When the gas-phase dissociation RhCp(CO)(PH3) → RhCp(PH3) + CO is calculated with ωB97M-V//ωB97X-D3(BJ) (remark: not checked against measurements; a ground state's spin is unsure), the bond dissociation energy at 0 K is 2.20 eV.

When the C₂H₆/TiSi(210) adsorption system (Si-terminated surface, crystal axes chosen so that b < c < a) is calculated with rev-vdW-DF2, the zero-point energy change on adsorption is 0.02 eV, the net Bader charge on the adsorbate is -0.05 e, the work function change on adsorption (one adsorbate per 0.97 nm²) is -0.41 eV and the highest harmonic wavenumber of the adsorbate is 3014 cm-1.

When Br atom loss from gaseous CoBr(CO)₂ to form Co(CO)₂ is calculated with CCSD(T)//ωB97X-D3(BJ) (remark: not checked against measurements), the bond dissociation energy at 0 K is 3.12 eV.

When the etch step (*O)3Si(OH) + HI(g) → (*O)3SiI + H2O(g) (HI replacing OH) on amorphous SiO₂ surface with 4.1 OH nm⁻² (at one SiO₄ unit with initial-state Si–O distances of 1.59, 1.61, 1.64 and 1.65 Å, lateral cell area 1.45 nm²) is calculated with r2SCAN+rVV10 (remark: one patch of a glass that a learned potential made; one site of one small amorphous model; the surface is metastable, as it has a lower form), the zero-point correction to the activation barrier (from the adsorbed state) is 0.10 eV, the zero-point correction to the transition-state energy (relative to the separated reactants) is 0.14 eV, the zero-point correction to the adsorption energy before reaction is 0.04 eV and the zero-point correction to the reaction energy (from the separated reactants to the separated products) is 0.04 eV.

We ran LDA on antipolar Pbca-ZrO₂ with 18.8% of the host cations replaced by ytterbium and 4.69% of the oxygen sites left vacant to compensate (zero stress, one Zr₂₆Yb₆O₆₁ special quasirandom structure (SQS)) (remark: not checked against measurements; a more distorted form of the stress-free antipolar phase is lower) and found that its shortest edge of the pseudocubic cell is 5.075 Å, its middle edge of the pseudocubic cell is 5.078 Å and its longest edge of the pseudocubic cell is 5.163 Å.

Experimentally, CdBaGe (P63/mmc) has a = 4.701, c = 9.402 Å (diffraction). When hexagonal CdBaGe [P6₃/mmc, hexagonal] is calculated with r2SCAN, the lattice constant a is 4.701 Å and the lattice constant c is 9.600 Å.

When a free-standing (100) slab, 0.71 nm thick, of cubic cobalt disilicide [Fm-3m, cubic] (conduction along [011] at 300 K, ordered array of 7.1 oxygen adatoms per nm² on the upper face of 5 atomic layers ending in silicon on both sides) is calculated with RPBE on rescaled r2SCAN geometries (remark: not checked against measurements), the ballistic conductance per width is 5.96 G₀/nm, the ballistic conductance per cross-sectional area is 0.644 ×10¹⁵ S/m², the ratio to the bulk's ballistic conductance per area is 0.822, the ratio to the bulk's conductivity (at the same constant relaxation time) is 0.503 and the ratio to the clean film's ballistic conductance (along the same crystal direction) is 0.965.

When O/Ru(0001) with 23.8 O atoms nm⁻² adsorbed on the originally clean surface (0.76 nm² surface cell) is calculated with rev-vdW-DF2//r2SCAN+rVV10 (remark: a rebuilt layer, which a real surface needn't reach; r2SCAN+rVV10 missed its lab check on level shifts; r2SCAN+rVV10's magnetism here may be an artefact), the work function is 6.29 eV and the change in work function from the unmodified surface is 1.05 eV.

When the post-reaction complex of the ligand exchange RhF₆ + Al(CH₃)₂Cl → RhClF₅ + Al(CH₃)₂F in the gas phase (S = 3/2) is calculated with PBE0-D3(BJ)//ωB97X-D3(BJ) (remark: not checked against measurements), the enthalpy at 298 K relative to the separated reactants is -422.0 kJ/mol.

When the reaction Ti(N(CH3)2)2Cl2* → Ti(CH3NCH2)(N(CH3)2)Cl2* + H* on Al-terminated Al3Ti(110) is calculated with RPBE//rev-vdW-DF2 (remark: this method puts whole depositions too far uphill), the reaction energy (each species adsorbed separately) is 0.61 eV.

When HfO₂:Sm (Pca2₁, 6.25% cation-site substitution, 1.56% of O sites vacant for charge balance) (unstressed, one Hf₃₀Sm₂O₆₃ special quasi-random structure, single-domain, long axis labelled 1, positive 3 along the polarization relative to the fluorite parent phase) is calculated with r2SCAN (remark: not checked against measurements), the piezoelectric constant d33 is -1.9 pm/V, the piezoelectric constant d31 is -3.5 pm/V, the piezoelectric constant d32 is -2.0 pm/V, the piezoelectric constant d15 is -3.8 pm/V, the piezoelectric constant d24 is 6.5 pm/V and the piezoelectric constant d33,f of a clamped film (along c) is -3.51 pm/V.

We ran rev-vdW-DF2 on crystalline Sn₂F₄ (molecules joined by long bonds, space group C2/c, 4 formula units per primitive cell) (remark: this method missed its lab check on differences between like compounds; melting and decomposition are ignored; this functional's sublimation energies depend on the pseudopotentials) and found that its log10 of the vapor pressure in Pa (25 °C) is -13.3, its log10 of the vapor pressure in Pa (350 °C) is 1.1, its log10 of the vapor pressure in Pa (400 °C) is 2.1, its log10 of the vapor pressure in Pa (450 °C) is 2.9 and its sublimation temperature at a vapor pressure of 1 Torr is 676 K.

We ran r2SCAN+rVV10 on dicarbonyl(methylcyclopentadienyl)(nitrosyl)molybdenum adsorbed on a full inhibitor layer of butanethiol (bound by BuSH → C4H9S* + ½ H2; 5.6 per nm²), less one molecule per cell, on bare TiN(100) slab (1.78 nm² supercell) (remark: the reference layer relaxed to a lower form) and found that its shortest distance from the molecule's O to an inhibitor's H is 2.46 Å, its height of the precursor's Mo above the undisturbed layer's top heavy atom is 2.1 Å and its net Bader charge of the adsorbed molecule is -0.02 e.

When an O vacancy with added Cl near the interface of orthorhombic Hf0.5Zr0.5O2(100) on amorphous SiO2 (0.3 Å deep in the o-phase Hf₀.₅Zr₀.₅O₂, relative to interface 1) is calculated with r2SCAN (remark: one site in one model; a metastable level in HSE06; includes a wider rearrangement of the stack; the same calculation in HSE06 missed its lab check), the transition level above valence band of orthorhombic Hf0.5Zr0.5O2 (+2/+1) is 0.15 eV, the transition level above valence band of orthorhombic Hf0.5Zr0.5O2 (+1/0) is 4.33 eV and the transition level above valence band of orthorhombic Hf0.5Zr0.5O2 (0/-1) is 3.09 eV.

We ran LAK on r2SCAN geometries on an O atom (bonded to 1 In and 2 Ga; 2.97 Å from the defect) at an O vacancy holding two H (charge +2; as one H on metal and a hydroxyl; the missing O was bonded to 2 In, 1 Ga and 1 Zn; nearest metals Ga at 1.7 Å, In at 2.2 Å, Zn at 2.6 Å, In at 2.7 Å and Ga at 3.7 Å) in In-Ga-Zn oxide (amorphous, 1:3:2 metal atomic ratio) (remark: such values missed their lab check; a learned potential made the glass) and found that its quadrupole coupling C_Q of ¹⁷O is 3.77 MHz.

We ran transition-state theory on r2SCAN+rVV10 on the reaction O-H* + Ru(EtCp)2 → O-Ru(EtCp)* + EtCpH (Ru(EtCp)2 = bis(ethylcyclopentadienyl)ruthenium) on amorphous TiO2 with 4.1 OH per nm² (1.46 nm² cell, gas at 10 Pa) (remark: not checked against measurements; one patch of a glass that a learned potential made) and found that its Arrhenius activation energy of desorption of the gaseous product (250 °C) is 1.28 eV, its log10 of the prefactor of desorption of the gaseous product in s⁻¹ (250 °C) is 18.3 and its log10 of the rate constant of desorption of the gaseous product in s⁻¹ (250 °C) is 5.9.